First-principles data

Q: What does r2SCAN+D3(BJ) give for WHfS2Se2 (Pm) (constrained to the WMoS2Se2 lattice)?
A: The calculated electronic band gap is 0.00 eV.

Q: What does PET-MAD-S 1.6 (machine-learned potential) give for YInGeMoS8 (I-4m2)?
A: The atomic volume is 24.6 Å^3/atom.

Task: estimate the PBE result for ZrSi6C5Ge2 (R3m).
Answer: electronic DOS in a window of about ±0.4 eV centered on the Fermi energy 0.224 states/eV per atom

Task: estimate the PBE result for HfTi2VS8 (Pmmm).
Answer: total magnetic moment per atom 0.08 μB per atom

Q: What does PET-OMAD-S+D3(BJ) (machine-learned potential) give for Ga2Al3Sb5 (Imm2) (-2.25% biaxial (100) strain at constant perpendicular cell length)?
A: The strain-induced change in total energy is 12.09 meV atom⁻¹ and the direction-averaged in-plane stress σip (positive for tension) is -3.201 GPa.

Task: estimate the PBEsol result for Na2O (Pn-3m).
Answer: c11 27.26 GPa, c12 32.24 GPa and c44 14.13 GPa

Task: estimate the PET-OMat-S (machine-learned potential) result for HfV2WN2 (P4mm).
Answer: formation enthalpy -0.75 eV/atom

Q: What does PBE+U give for NiVBi2O8 (Imm2)?
A: The total magnetic moment per atom is 0.00 μB per atom.

Task: estimate the PBEsol result for AlBN2 (P3m1) (+2% biaxial (0001) strain at constant perpendicular cell length).
Answer: average nearest-neighbour interatomic distance 1.657 Å, minimum first-shell coordination distance d_min of Al 1.822 Å and maximum first-shell Al–neighbour separation r_max 1.903 Å

Task: estimate the PBEsol result for Cd5BeS3Se3 (P3m1).
Answer: atomic volume 24.5 Å^3/atom

Task: estimate the PBE+D3 result for wurtzite GaP (P63mc) (under biaxial strain of +1.5% in the (0001) plane).
Answer: calculated electronic band gap 1.08 eV
Experiment gives GaP (wurtzite, P63mc) a band gap of 2.13 eV (nanostructure, 4 K).

Task: estimate the PBE result for HfPtSn (F-43m).
Answer: harmonic mean of the directional hole effective masses 0.395 mₑ

Task: estimate the PBEsol result for Au2P3 (C2/m) (uniaxial strain ∥ [010]: -0.8%).
Answer: strain-induced change in total energy 0.421 meV atom⁻¹ and uniaxial stress σ (positive in tension) -0.875 GPa

Task: estimate the PET-MAD-S 1.6 (machine-learned potential) result for Hg5S4Se (Immm) (remark: without LO-TO splitting).
Answer: top zone-centre optical mode 230 cm-1

Task: estimate the optB88-vdW result for MgCdSnGeO6 (R3) (+3% biaxial strain in the (0001) plane, other dimensions held).
Answer: calculated electronic band gap 1.24 eV

Q: What does PBEsol give for Cu2NiSn (Amm2) (under biaxial strain of +2% in the (001) plane)?
A: The atomic volume is 13.5 Å^3/atom.
In experiments on unstrained Cu2NiSn (Fm-3m), the volume is 13.26 Å³/atom (diffraction).

Q: What does PBE give for PdCuSn8 (C222) (uniaxial strain ∥ [100]: +1.2%)?
A: The maximum first-shell Cu–neighbour separation r_max is 2.831 Å and the mean ε_trans is -0.464 %.

Q: What does PW91 give for Cu3TaAs2I2 (Cmm2) (under biaxial strain of -1.5% in the (010) plane)?
A: The calculated electronic band gap is 0.50 eV.

Q: What does PBEsol give for PaN (P63mc)?
A: The formation enthalpy is -1.18 eV/atom.

Task: estimate the PBEsol result for GaAlO3 (Cm).
Answer: calculated electronic band gap 3.18 eV
Measurements on GaAlO3 (alloy, R-3c) find a band gap of 6.45 eV (film, XPS energy-loss onset).

Q: What does RPBE+U give for SrCu2B2O6 (I4/mcm) (+3% biaxial strain in the (100) plane, other dimensions held) (remark: not the ground state; doubtful)?
A: The largest local magnetic moment (spin contribution) is 0.719 μ_B.

Task: estimate the PET-MAD-S 1.6 (machine-learned potential) result for Hg6SSe5 (P3m1).
Answer: atomic volume 29.2 Å^3/atom

Task: estimate the PBEsol result for GeSi5N8 (Pm) (+1% biaxial strain in the (001) plane).
Answer: maximum first-shell Ge–neighbour separation r_max 1.840 Å and perpendicular strain ε⊥ along the (001) normal -0.751 %

Task: estimate the PET-MAD-S 1.6 (machine-learned potential) result for Mg2PCl (P-6m2).
Answer: lowest Γ-point phonon frequency excluding acoustic modes (imaginary reported as negative) 78.85 cm-1